DFT-LDA predicts that Ru3Ir [Pmm2] (on the lattice of Ru3Ni) has a DOS within ~0.2 eV of E_F of 0.690 states/eV per atom and an avg. Fermi velocity v_F of 6.617 10⁵ m/s.
DFT-LDA gives CaZnAsCl [R-3m] a lowest optical phonon frequency at Γ (imaginary shown as negative) of 41.86 1/cm.
When Ta2O5 (Pmmm) is measured, the volume is 12.73 Å³/atom (diffraction). PET-OMAD-S (machine-learned potential) gives Ta2O5 [Cmmm] an atomic volume of 13.8 Å³/atom.
HSE06 hybrid DFT predicts that BaSrAg [I4mm] has a DOS within ~0.2 eV of E_F of 0.927 states/eV per atom, a Hill shear modulus of 8.92 GPa, a VRH Young's modulus of 22.55 GPa, an elastic constant C11 of 30.78 GPa, an elastic constant C12 of 9.50 GPa and an elastic constant C13 of 8.56 GPa.
rVV10 predicts that SbSe [P-3m1] (cell parameters taken from SbS) (remark: without LO-TO splitting) has a highest phonon wavenumber at q = 0 (without LO–TO splitting) of 202 1/cm.
r²SCAN+rVV10 gives FeRhCoSi [F-43m] (ε_[001] = -1%, uniaxial) a net spin moment of 1.39 Bohr magnetons per atom.
DFT-LDA gives Cu2CrS4 [P-42m] an E_form of -0.53 eV atom⁻¹.
HSE06 hybrid DFT gives YAuP2 [I-4m2] a DOS within ~0.2 eV of E_F of 0.199 states/eV per atom and an avg. Fermi velocity v_F of 5.912 10⁵ m/s.